{"compound": "2H-SiC", "system": "biaxially strained by -1% in the (0001) plane", "method": "GFN1-xTB (tight binding)", "volume [Å³ per atom]": 11, "measured": "unstrained SiC (P63mc): volume = 10.34 Å³/atom (diffraction)"}
{"compound": "Ag₂TaNbO₆", "space_group": "R3", "method": "GGA-PBE", "hole mass (harmonic mean over directions) [m_e]": 1.807}
{"compound": "tetragonal NaNbO₃", "space_group": "P4/mbm", "system": "biaxially strained by +1% in the (110) plane", "method": "GGA-PBEsol", "theoretical band gap [eV]": 1.4, "measured": "unstrained NaNbO3 (Pbcm): band gap = 3.4 eV (approximate typical value)"}
{"compound": "BaSrHfTiO₆", "space_group": "Cm", "system": "uniaxial strain ε = +2% along [001]", "method": "GLLB-SC", "theoretical band gap [eV]": 4.7}
{"compound": "AgZrS2", "space_group": "R3m", "method": "LDA", "remark": "without LO-TO splitting", "highest zone-center phonon frequency [cm⁻¹]": 336}
{"compound": "MgZn4O5", "space_group": "C2/m", "system": "+2.25% uniaxial strain along [001], other dimensions held", "method": "GGA-PBEsol", "remark": "doubtful", "hole mass (harmonic mean over directions) [m_e]": 0.874}
{"compound": "InCuO", "space_group": "P4̄2m", "method": "GGA-PBE", "lattice constant a [Å]": 4.404, "lattice constant c [Å]": 11.11, "density [g/cm³]": 5.994, "mean distance to the nearest neighbour [Å]": 2.028}
{"compound": "hexagonal LiZnSb", "space_group": "P63mc", "method": "GGA-PBE", "theoretical band gap [eV]": 0.4}
{"compound": "InSc₃O₆", "space_group": "Pm", "system": "pressurized to 4 GPa", "method": "rev-vdW-DF2", "theoretical band gap [eV]": 2.7}
{"compound": "HfTiSbP", "space_group": "P3m1", "system": "P3m1 ordering, 25% unlike pairs", "method": "GGA-PBE", "volume [Å³ per atom]": 19}
{"compound": "FeCr2Se4", "space_group": "C2/m", "system": "+1.5% biaxial strain in the (010) plane", "method": "LDA", "volume [Å³ per atom]": 15}
{"compound": "WMo₃S₄Te₄", "space_group": "P3m1", "method": "HSE06", "remark": "doubtful: the step to a band edge, which was taken from another method's bands, may not hold here", "theoretical band gap [eV]": 0.0}
{"compound": "BaSnZr₂O₆", "space_group": "Pmm2", "method": "GGA-PBEsol", "density [g/cm³]": 6.117, "mean distance to the nearest neighbour [Å]": 2.150, "lattice constant a [Å]": 4.147, "lattice constant b [Å]": 8.307, "lattice constant c [Å]": 4.212, "mean distance from the Sn site to its 4 nearest neighbours [Å]": 2.363}
{"compound": "Si₂CGe", "space_group": "Pmn2₁", "method": "GGA-PBEsol", "volume [Å³ per atom]": 15}
{"compound": "Ge₂Y₂Te₅", "space_group": "P3̄m1", "system": "+3% (0001) biaxial strain, out-of-plane dimension fixed", "method": "HSE06@PBE", "theoretical band gap [eV]": 1.2}
{"compound": "Ge₅SiN₈", "space_group": "I4̄", "system": "biaxially strained by -1.5% in the (001) plane", "method": "GGA-PBE", "theoretical band gap [eV]": 2.2}
{"compound": "SrPbP", "space_group": "P-6m2", "system": "at 2 GPa", "method": "GGA-PBE", "volume [Å³ per atom]": 28}
{"compound": "Y2Hf2O5Se2", "space_group": "I4/mmm", "system": "at 4 GPa", "method": "r²SCAN", "lattice constant a [Å]": 3.903, "lattice constant c [Å]": 24.02, "density [g/cm³]": 7.015, "mean distance to the nearest neighbour [Å]": 2.244, "mean distance from the Hf site to its 5 nearest neighbours [Å]": 2.010}
{"compound": "KBrF₄", "space_group": "I4/mcm", "method": "GGA-PBEsol", "volume [Å³ per atom]": 18, "measured": "volume = 17.63 Å³/atom (diffraction)"}
{"compound": "MgCdSe₂", "space_group": "R3̄m", "method": "PET-MAD-S 1.6 (machine-learned potential)", "volume [Å³ per atom]": 22}
{"compound": "SnI₄", "space_group": "P4̄3m", "method": "rev-vdW-DF2", "lowest optical phonon at the zone centre (negative if imaginary) [cm⁻¹]": 41.00}
{"compound": "K₂SrNiN₆O₁₂", "space_group": "Fm3̄", "system": "pressurized to 3 GPa", "method": "BLYP", "theoretical band gap [eV]": 1.0}
{"compound": "Cu₂SiO₄", "space_group": "I4̄2m", "method": "r2SCAN+rVV10", "remark": "not the ground state; doubtful: it includes the strain energy of another functional's geometry", "formation energy [eV per atom]": -1.7}
{"compound": "Sr₂SbNbO₆", "space_group": "Pmm2", "method": "LAK", "theoretical smallest direct gap [eV]": 1.637}
{"compound": "CsLaZr₂Se₆", "space_group": "P6̄m2", "method": "LAK", "density of states within about 0.2 eV of the Fermi level [states/eV per atom]": 0.155}
{"compound": "As₄SeS", "space_group": "Pc", "method": "MACE-MPA-0 (machine-learned potential)", "remark": "doubtful: it includes the strain energy of another functional's geometry", "formation energy [eV per atom]": 0.1}
{"compound": "AlSe", "system": "freestanding sheet, lattice parameters set to GaSe values", "method": "LDA", "mean electron effective mass [electron masses]": 0.48}
{"compound": "LiC", "space_group": "Immm", "system": "biaxially strained by +1% in the (001) plane", "method": "MACE-MPA-0 (machine-learned potential)", "lowest optical phonon at the zone centre (negative if imaginary) [cm⁻¹]": 262.3}
{"compound": "Ba₅ScMn₂O₁₀", "space_group": "I4/mmm", "method": "r²SCAN", "largest spin moment on one atom [μB]": 3.360}
{"compound": "GeScSbTe₄", "space_group": "I4̄m2", "method": "GGA-PBE", "volume [Å³ per atom]": 31}
{"compound": "MgZn₂Te₃", "space_group": "Imm2", "system": "biaxially strained by +3% in the (001) plane", "method": "r²SCAN", "hole mass (harmonic mean over directions) [m_e]": 0.297, "energy relative to the unstrained cell [meV/atom]": 8.919, "mean in-plane stress, positive in tension [GPa]": 1.524}
{"compound": "AlVC₂", "space_group": "P3m1", "system": "biaxially strained by +2% in the (0001) plane", "method": "PET-OMat-S (machine-learned potential)", "volume [Å³ per atom]": 11}